Crystal, Symmetry, System, Theory, Calculated electronic band gap [eV], expt.
TaMoCAs, P3m1, -, AM05, 0.00, -
zinc-blende ZnO, -, +1% biaxial strain in the (111) plane, GW (G₀W₀@PBE), 1.76, "unstrained ZnO (zinc blende, F-43m): band gap = 3.27 eV"
InAlP₂, P4̄m2, +2.4% biaxial strain in the (100) plane, GW (G₀W₀@PBEsol), 1.95, "In0.5Al0.5P (zincblende random alloy, F-43m): smallest direct gap = 2.6 eV (film, low-temperature optical absorption)"
GaAlN₂, P4/mmm, -, GW (G₀W₀@PBEsol), 2.36, -
TiAl3-type TlPd₃, -, -, DFT (PBE), 0.00, -
WTiC, Cmmm, -, r2SCAN+SOC, 0.00, -
ZnTe, F-43m, -, PW91, 1.29, band gap = 2.28 eV (298 K)
alpha-CaF₂, -, +1.5% biaxial strain in the (001) plane, PBE+D3(BJ), 7.18, unstrained CaF2 (Fm-3m): band gap = 12.6 eV
TiB, Pnma, -, DFT-LDA, 0.00, "band gap = 0 eV (a metal, no gap)"
anti-NiAs-type NbN, -, -, PW91, 0.00, "NbN (phase not stated): band gap = 0 eV (a metal, no gap)"
AgI, Fm-3m, -, SCAN, 0.98, AgI (P63mc): band gap = 2.8 eV
cubic BAs, F4̄3m, -, HSE06@PBE, 1.84, "band gap = 1.82 eV (cubic (zinc blende), single crystal, 300 K, UV-visible absorption)"
hexagonal Li3P, P63/mmc, +1% biaxial strain in the (11-20) plane, hybrid DFT (HSE06), 1.30, -
MgBe₂N₂, P3̄m1, -, DFT-LDA, 4.08, -
rock-salt SrS, -, -, LAK, 3.06, "band gap = 4.32 eV (an indirect gap, at an unstated temperature)"
HfZrC₂, R3̄m, -, DFT-LDA, 0.00, -
CdGeO₃ ilmenite, -, -, HSE06@PBE, 3.21, -
NbHfCN, P4/mmm, -, PBE+SOC, 0.00, -
wurtzite BP, -, +2% biaxial strain in the (0001) plane, GW (G₀W₀@PBE), 1.79, unstrained BP (F-43m): band gap = 2.0 eV (300 K)
IrAu, P6̄m2, -, DFT (r2SCAN), 0.00, -
zinc-blende AlP, F4̄3m, +2% uniaxial strain along [111], GW (G₀W₀@PBE), 2.25, unstrained AlP (F-43m): band gap = 2.5 eV (0 K)
MgBe, Pmma, -, r2SCAN+D4, 0.00, -
CaGeO₃, R3̄c, -, HSE06@PBE, 4.67, -
B2 RuGa, Pm3̄m, -, AM05, 0.00, -